* monoclinic Mo2 S3 (No. 11): BLYP net magnetic moment 0.00 μB/atom
* C15 NbCr2 (No. 227): HSE06 lattice constant a 6.870 Å; vs measured: a = 6.991 Å (polycrystal, powder X-ray diffraction)